Simulation summary

Q: What does r2SCAN give for the Ca-Ni-Cd-Sn compound Ca6NiCdSn (Immm)?
A: The density is 3.22 g/cm3, the decomposition energy (negative if stable) is 62 meV atom⁻¹, the atomization energy per atom is 2.69 eV per atom and the DOS(EF) is 0.52 per eV per atom.

Task: estimate the r2SCAN result for the thallium neptunium fluoride Tl3NpF8 (I4/mmm).
Answer: density 7.34 g/cm3, decomposition energy (negative if stable) 41 meV atom⁻¹ and atomization energy per atom 4.27 eV per atom

Task: estimate the r2SCAN result for the La-Pt-Au compound LaPtAu (P63/mmc).
Answer: density 12.52 g/cm3, decomposition energy (negative if stable) 58 meV atom⁻¹, atomization energy per atom 5.32 eV per atom and DOS(EF) 0.51 per eV per atom

Task: estimate the PBE result for the Li-Ca-Al-Sn compound LiCa2AlSn2 (Pmc21).
Answer: calculated bandgap energy 0.00 eV

Q: What does r2SCAN give for the scandium aluminum silicide ScAlSi (I4/mmm)?
A: The volume is 17.2 Å³/atom.

Q: What does RPBE against the same mixture give for the yttrium indium arsenide Y2InAs (Cmcm) (compare: mixture)?
A: The RPBE energy relative to the mixture of competing phases is 31 meV atom⁻¹.

Task: estimate the r²SCAN+rVV10 result for CaRhP (P63/mmc).
Answer: calculated bandgap energy 0.00 eV

Task: estimate the r²SCAN+rVV10 result for the thallium rhenium chloride TlReCl6 (C2/c).
Answer: density 5.10 g/cm3, decomposition energy (negative if stable) -2 meV atom⁻¹, atomization energy per atom 3.29 eV per atom and DOS(EF) 0.57 per eV per atom

Q: What does r²SCAN+U fit to orders give for Ag2MnO8SrV2 (C2/c)?
A: The magnon bandwidth from energy mapping is 1 meV, the Weiss constant from a fit to ordered spin states is 8 K and the spin-wave stiffness D from energy mapping is 2 meV Å².

Task: estimate the r²SCAN+rVV10 result for SbSe (P-3m1).
Answer: density 5.94 g/cm3, decomposition energy (negative if stable) 22 meV atom⁻¹, atomization energy per atom 2.97 eV per atom and DOS(EF) 0.03 per eV per atom

Q: What does r2SCAN give for IK5O6 (Cm)?
A: The density is 3.38 g/cm3 and the atomization energy per atom is 3.25 eV per atom.

Task: estimate the HSE06 result for CsBF4 (P63mc).
Answer: volume 19.9 Å³/atom
As measured, CsBF4 (Pnma) has a volume of 18.12 Å³/atom (diffraction).

Task: estimate the r²SCAN+U result for the sodium vanadium oxide NaV2O4 (Ama2).
Answer: ΔHf -2.42 eV per atom

Q: What does r²SCAN+U+rVV10 give for VIBr2 (P-1) (remark: the magnetic order is undecided)?
A: The largest atomic magnetic moment is 1.89 Bohr magnetons, the spontaneous magnetization is 0.19 T and the magnetic energy difference ΔE = E_other − EFM (lowest-energy other order) is 1 meV per magnetic atom.

Task: estimate the PBE result for ordered Hg0.5Zn0.5Te (Pmc21).
Answer: density 6.57 g/cm3, decomposition energy (negative if stable) 16 meV atom⁻¹, atomization energy per atom 1.83 eV per atom and DOS(EF) 0.002 per eV per atom

Q: What does r²SCAN+rVV10 give for the palladium selenide PdSe5 (P-1)?
A: The calculated Eg (freestanding monolayer) is 0.43 eV.

Task: estimate the r2SCAN result for the lithium gadolinium palladium sulfide LiGdPd2S4 (P42/mmc).
Answer: magnetization M 0.00 μB per atom

Task: estimate the r²SCAN+U result for the zinc iron oxide ZnFeO3 (P-1).
Answer: magnetization M 0.00 μB per atom

Task: estimate the HSE06 result for SrGe2Br4 (P-3m1).
Answer: calculated bandgap energy 0.24 eV

Q: What does r²SCAN+rVV10 give for GeP (P4/mmm)?
A: The density is 4.86 g/cm3, the decomposition energy (negative if stable) is 121 meV atom⁻¹, the atomization energy per atom is 3.70 eV per atom and the DOS(EF) is 0.35 per eV per atom.
In the lab, GeP (tetragonal high-pressure phase (distorted NaCl), quenched, I4mm) shows a density of 4.9 g/cm³ (X-ray density).

Q: What does r²SCAN+U give for the copper nickel fluoride CuNiF5 (C2/c)?
A: The ΔHf is -1.85 eV per atom.

Task: estimate the r²SCAN+rVV10 result for Ba2Zn2Sb3As (P4mm).
Answer: density 6.18 g/cm3, atomization energy per atom 3.20 eV per atom and DOS(EF) 0.094 per eV per atom

Task: estimate the r²SCAN+U result for Ag3CoF6 (C2/m).
Answer: ΔHf -1.59 eV per atom

Task: estimate the PBE result for GeO6Te2 (P21/c).
Answer: calculated bandgap energy 3.84 eV